First-principles data

AuCuSn₈ (space group C222, #21)
functional: GGA-PBEsol
volume: 24.1 Å³/atom

Sr₂TiTaO₆ (space group P4/mmm, #123), +3% [100] uniaxial strain
functional: MACE-MPA-0 (machine-learned potential)
volume: 13.2 Å³/atom

Ge (space group P43212)
functional: r²SCAN
volume: 21.0 Å³/atom
observed: volume = 20.45 Å³/atom (diffraction)

MgGeO₃ (space group Cm, #8), +0.5% [100] uniaxial strain
functional: rigid-ion Morse (force field)
volume: 10.9 Å³/atom
observed: unstrained MgGeO3 (C2/c): volume = 10.88 Å³/atom (293 K, diffraction)

WHfO4 (space group Cmmm), at 8 GPa
functional: GGA-PBE
volume: 11.6 Å³/atom

NaNbO₃ (space group R3c, #161)
functional: r²SCAN
volume: 12.0 Å³/atom
observed: volume = 11.93 Å³/atom (84 K, diffraction)

SiC (space group Amm2)
functional: GGA-PBE
volume: 11.1 Å³/atom
observed: SiC (R3m): volume = 10.35 Å³/atom (diffraction)

RbSr3AsSe2 (space group P4/mmm), -3% biaxial strain in the (001) plane
functional: AM05
volume: 34.4 Å³/atom